Simulation summary

compound, symmetry, system, theory, result, experiment
Nb2CO, "P3m1, No. 156", -, GGA-PBE, stiffness matrix element C13 149.2 GPa; stiffness matrix element C33 408.4 GPa; stiffness matrix element C44 48.87 GPa; direction-averaged Drude plasma frequency 2.040 eV; ωp (basal plane) 2.218 eV; intraband plasma frequency ωp (E ∥ c) 1.626 eV, -
Ba2TiFeO6, P4/mmm, -, GGA-PBEsol, stiffness matrix element C13 106.1 GPa; stiffness matrix element C33 287.4 GPa; stiffness matrix element C44 124.0 GPa; maximum atom-resolved spin moment 2.584 μB; ν (Hill average) 0.230; polycrystalline longitudinal elastic wave velocity vl 6.861 km s⁻¹, -
TaIrCo2, P4/mmm, -, GGA-PBEsol, stiffness matrix element C13 204.3 GPa; stiffness matrix element C33 441.9 GPa; stiffness matrix element C44 206.9 GPa; direction-averaged Drude plasma frequency 4.530 eV; ωp (basal plane) 4.321 eV; intraband plasma frequency ωp (E ∥ c) 4.922 eV, -
hcp Ni, P63/mmc, -, GGA-PBE, stiffness matrix element C13 122.7 GPa; stiffness matrix element C33 335.1 GPa; stiffness matrix element C44 56.42 GPa; maximum atom-resolved spin moment 0.621 μB; ν (Hill average) 0.324; polycrystalline longitudinal elastic wave velocity vl 5.782 km s⁻¹, "Ni (Fm-3m): Poisson's ratio 0.31 (polycrystal, 295 K), longitudinal speed of sound 5480 m/s, or 5.48 km/s; Ni (fcc, Fm-3m): ordered moment 0.6 μB (for Ni, 0 K, neutron diffraction)"
ordered Sn0.5Ge0.5S2, "P-3m1, No. 164", -, LDA, stiffness matrix element C13 20.31 GPa; stiffness matrix element C33 34.72 GPa; stiffness matrix element C44 13.37 GPa; ν (Hill average) 0.251, -
Sc3InAl2N6, "P3m1, No. 156", -, GGA-PBEsol, stiffness matrix element C13 96.25 GPa; stiffness matrix element C33 470.5 GPa; stiffness matrix element C44 133.7 GPa, -
Cs2RbGe3I9, P-3m1, -, GGA-PBE, stiffness matrix element C13 12.77 GPa; stiffness matrix element C33 28.54 GPa; stiffness matrix element C44 12.87 GPa, -
InS, "P63/mmc, No. 194", lattice fixed to that of InSe, LDA, stiffness matrix element C13 2.59 GPa; stiffness matrix element C33 2.08 GPa; stiffness matrix element C44 5.12 GPa, -
LuInGa2O6, "P-3m1, No. 164", -, r²SCAN, stiffness matrix element C13 149.4 GPa; stiffness matrix element C33 284.9 GPa; stiffness matrix element C44 108.4 GPa; ν (Hill average) 0.312; polycrystalline longitudinal elastic wave velocity vl 6.404 km s⁻¹; polycrystalline transverse sound velocity 3.346 km s⁻¹, -
PtAu, R-3m, -, r²SCAN, stiffness matrix element C13 163.4 GPa; stiffness matrix element C33 275.7 GPa; stiffness matrix element C44 27.47 GPa; ν (Hill average) 0.395; polycrystalline longitudinal elastic wave velocity vl 3.696 km s⁻¹; polycrystalline transverse sound velocity 1.538 km s⁻¹, -
HfTiN2, P4/mmm, on the lattice of HfZrN2, GGA-PBE, stiffness matrix element C13 78.28 GPa; stiffness matrix element C33 332.0 GPa; stiffness matrix element C44 125.2 GPa; ν (Hill average) 0.193; polycrystalline longitudinal elastic wave velocity vl 6.141 km s⁻¹; polycrystalline transverse sound velocity 3.788 km s⁻¹, -
HfGe4SiN8, R3m, -, GGA-PBEsol, stiffness matrix element C13 127.8 GPa; stiffness matrix element C33 435.6 GPa; stiffness matrix element C44 105.2 GPa; ν (Hill average) 0.281; polycrystalline longitudinal elastic wave velocity vl 7.479 km s⁻¹; polycrystalline transverse sound velocity 4.125 km s⁻¹, -
GaB2N2P, "P3m1, No. 156", -, GGA-PBE, stiffness matrix element C13 72.80 GPa; stiffness matrix element C33 503.7 GPa; stiffness matrix element C44 133.1 GPa; ν (Hill average) 0.252; Vickers hardness (empirical model) 17.43 GPa; polycrystalline longitudinal elastic wave velocity vl 9.140 km s⁻¹, -
Cd2ZnSSe2, "I-4m2, No. 119", -, r²SCAN, stiffness matrix element C13 51.17 GPa; stiffness matrix element C33 76.51 GPa; stiffness matrix element C44 27.76 GPa; ν (Hill average) 0.349; polycrystalline longitudinal elastic wave velocity vl 4.043 km s⁻¹; polycrystalline transverse sound velocity 1.949 km s⁻¹, -
ordered Cd0.5Hg0.5S, "P4/mmm, No. 123", lattice fixed to that of MgHgS2, GGA-PBE, stiffness matrix element C13 68.45 GPa; stiffness matrix element C33 130.3 GPa; stiffness matrix element C44 27.24 GPa, -
Zn6S2Se3Te, "P3m1, No. 156", -, LDA, stiffness matrix element C13 42.16 GPa; stiffness matrix element C33 138.9 GPa; stiffness matrix element C44 25.16 GPa; ν (Hill average) 0.311; polycrystalline longitudinal elastic wave velocity vl 4.604 km s⁻¹; polycrystalline transverse sound velocity 2.412 km s⁻¹, -